DFT results

| compound | symmetry | case | expt. | theory | remark | result |
|---|---|---|---|---|---|---|
| monoclinic GaIn5P2Sb4 | Cm, #8 | +2% biaxial strain in the (001) plane, other dimensions held | - | DFT (PBE) | - | ΔE vs. the undeformed cell 7.785 meV/atom; avg. in-plane stress (+ = tension) 1.889 GPa |
| Ge3N4 | I-43d | - | - | PBE+D3 | doubtful: it includes the strain energy of another functional's geometry | energy per atom referenced to the P31c structure 48.20 meV/atom |
| cotunnite-type CaH2 | Pnma | -1.6% biaxial strain in the (010) plane | unstrained CaH2 (Pnma): volume 12.23 Å³/atom (293 K, diffraction) | PBE+D3(BJ) | - | average volume per atom 11.1 Å³/atom |
| tetragonal Ruddlesden-Popper Hf2O7Sr3 | - | -2.4% uniaxial strain along [110] | - | CHGNet 0.3.0 (machine-learned potential) | - | average volume per atom 14.9 Å³/atom |